DFT results

formula, symmetry, system, lab value, functional, theoretical band-gap energy [eV]
chalcopyrite AgGaSe2, I-42d, "(110) surface, 8.6 Å film", "bulk AgGaSe2 (I-42d): band gap 1.83 eV (polycrystal, 10 K, photoluminescence)", PBEsol, 1.5
LaYO3, "P-3m1, no. 164", "(11-20) surface, 7.6 Å thick layer", -, PBE, 3.2
GeSiO4, "P2_1, no. 4", "(001) surface, 21.4 Å thick layer", -, PBE0@PBE, 5.2
moncheite (PtTe2), -, -, "PtTe2 (layered 1T, P-3m1): band gap 0.5 eV (monolayer, scanning tunneling spectroscopy)", PBEsol, 0.0